Simulation summary

formula  symmetry  case  theory  remark  result  experiment
In2Ga4As5Sb  P3m1  -1% uniaxial deformation along [11-20]  PET-OMat-S (machine-learned potential)  -  volume 26.6 Å³ per atom  -
HgCdSe2  P3m1  at the lattice parameters of HgZnSe2  PBE+D3  without LO-TO splitting  highest zone-center phonon frequency 230 cm⁻¹  -
InAlO3  P63/mmc  -0.5% uniaxial strain along [0001]  DFT (PBEsol)  -  lattice constant a 3.261 Å; lattice constant c 11.85 Å; density 5.778 g/cm³; mean distance to the nearest neighbour 1.937 Å; shortest distance from In to its first shell of neighbours 2.173 Å; longest distance from In to its first shell of neighbours 2.173 Å  -
SnO  P63mc  -  DFT-LDA  -  formation energy -0.91 eV per atom  SnO (P4/nmm): formation enthalpy -280.7 kJ/mol (298 K)
NaTlZn2F6  Pmm2  -  SCAN  doubtful: it includes the strain energy of another functional's geometry  formation energy -2.51 eV per atom  -
WTi3Si4  Pm  -  PW91  doubtful: it includes the strain energy of another functional's geometry  formation energy -0.55 eV per atom  -
Ta2NbWC4  R3m  applied [1-100]–[11-20] shear of +1.5%  revPBE  -  density of states within about 0.2 eV of the Fermi level 0.344 states/eV per atom  -
CoNi4Si10  Immm  +2.4% biaxial strain in (001), no Poisson relaxation  PET-OMat-S (machine-learned potential)  -  energy relative to the unstrained cell 14.99 meV/atom; mean in-plane stress, positive in tension 7.349 GPa  -
CaSrZr2O6  Amm2  -  rigid-ion Morse (force field)  without LO-TO splitting  highest zone-center phonon frequency 909 cm⁻¹  -
Cd2AsI  R-3m  biaxial ε_∥ = -1%, (10-10) plane  DFT (PBEsol)  -  lattice constant a 4.162 Å; lattice constant c 20.80 Å; density 6.881 g/cm³; mean distance to the nearest neighbour 2.849 Å; shortest distance from I to its first shell of neighbours 3.179 Å; longest distance from I to its first shell of neighbours 3.237 Å  -
AlB3N3P  Pmm2  -  MACE-MPA-0+D3(BJ) (machine-learned potential)  -  volume 10.9 Å³ per atom  -
PdSn  Pnma  +1% biaxial strain in the (010) plane, other dimensions held  LAK  -  density of states within about 0.2 eV of the Fermi level 0.223 states/eV per atom  -
Zn7S4Se3  R3m  +1.6% biaxial strain in (0001), no Poisson relaxation  MACE-MPA-0 (machine-learned potential)  -  energy relative to the unstrained cell 5.035 meV/atom; mean in-plane stress, positive in tension 2.229 GPa  -
Zn2InAlO5  P63/mmc  -  r2SCAN meta-GGA  doubtful: it includes the strain energy of another functional's geometry  formation energy -2.18 eV per atom  -
GaAlN2  Pmn21  +3% biaxial strain in the (100) plane  PW91  -  mean electron effective mass 0.23 electron masses  -
MgCd2Se3  P3m1  -  DFT (PBE)  -  lowest optical phonon at the zone centre (negative if imaginary) 32.40 cm⁻¹  -
NiPd2Zn  P4/mmm  -  DFT (PBEsol)  -  calculated band gap 0.00 eV  -
In2PI  P3m1  -  PBE+D3(BJ)  -  lattice constant a 4.091 Å; lattice constant c 23.74 Å; density 5.610 g/cm³; mean distance to the nearest neighbour 2.861 Å; shortest distance from In to its first shell of neighbours 2.473 Å; longest distance from In to its first shell of neighbours 3.169 Å  -
ZnSnCSe  I212121  +1.5% uniaxial deformation along [010]  PBEsol+U  -  energy relative to the unstrained cell 0.899 meV/atom; uniaxial stress, positive in tension 1.054 GPa  -
Co  Fm-3m  -  DFT (PBE)  -  volume 11.0 Å³ per atom  volume 11.17 Å³/atom (diffraction)
SnGeSi4N8  Pm  -  GFN1-xTB (tight binding)  -  mean electron effective mass 0.99 electron masses  -
Pb3Ge7C2  Cm  -  DFT (PBEsol)  -  formation energy 0.59 eV per atom  -
Mo  Im-3m  -  DFT-LDA  doubtful  bulk modulus 292 GPa  bulk modulus 273 GPa (bcc)
W2VCrN4  Pmm2  -1% uniaxial deformation along [100]  DFT (PBE)  -  density of states within about 0.4 eV of the Fermi level 0.550 states/eV per atom; energy relative to the unstrained cell 1.500 meV/atom; uniaxial stress, positive in tension -5.034 GPa  -